First-principles data

compound & symmetry & system & theory & remark & result & measured \\
\hline
NbTi₃Si₂Ge₂ & Pmmm, orthorhombic & external pressure of 5 GPa & PBE & - & computed band gap 0.00 eV & - \\
Al3P2As & Imm2 & - & revPBE & - & hole mass (harmonic mean over directions) 0.323 m_e & - \\
Si₂CGe & P3m1, trigonal & uniaxial strain ε = -2.4% along [0001] & LDA (VWN) & - & density of states within about 0.2 eV of the Fermi level 0.204 states/eV per atom; mean Fermi velocity 4.553 10⁵ m/s & - \\
Ir₂Pt₂GeSi₃ & Pm, monoclinic & - & PET-OMAD-S (machine-learned potential) & - & shear modulus (Hill average) 75.88 GPa; Young's modulus (Hill average) 201.6 GPa; Poisson's ratio (Hill average) 0.328; longitudinal speed of sound in a polycrystal 4.766 km/s; transverse speed of sound in a polycrystal 2.410 km/s; elastic Debye temperature 327.6 K & - \\
orthorhombic tridymite (SiO₂) & C222₁, orthorhombic & uniaxial strain ε = +1.6% along [100] & PBE & without LO-TO splitting & highest zone-center phonon 1216 cm⁻¹ & unstrained SiO2 (P42/mnm): highest zone-centre phonon 966.2 cm⁻¹ (Raman) \\
BaSrTiSnO6 & P42/mmc & - & rigid-ion Morse (force field) & - & bulk modulus 160 GPa & - \\
manganese nickel titanium oxide MnNiTi₂O₆ & R3, rhombohedral & under +3.38% shear between [112̄0] and [0001] & HSEsol & - & magnetic moment 0.30 μB per atom & - \\
yttrium lutetium oxide YLuO₃ & I4/mcm, tetragonal & - & PBE0 & - & computed band gap 4.76 eV & - \\
PbMgS2 & I4/mcm & - & PET-OMAD-S (machine-learned potential) & - & lowest optical phonon at the zone centre (negative if imaginary) -58.78 cm⁻¹ & - \\
CuAl intermetallic & P6̄m2, hexagonal & - & PET-OMat-S (machine-learned potential) & - & volume 13.5 Å³ per atom & CuAl (C2/m): volume 14.03 Å³/atom (diffraction) \\
39R-SiC & - & uniaxial strain ε = +2.25% along [0001] & GFN1-xTB (tight binding) & - & hole mass (harmonic mean over directions) 1.067 m_e & unstrained SiC (α, P63mc): hole mass 1 m_e (weighted average) \\
WMoSTe₃ & P3m1, trigonal & -2% biaxial strain parallel to (0001) & rev-vdW-DF2 & - & energy relative to the unstrained cell 11.10 meV/atom; mean in-plane stress, positive in tension -3.872 GPa & - \\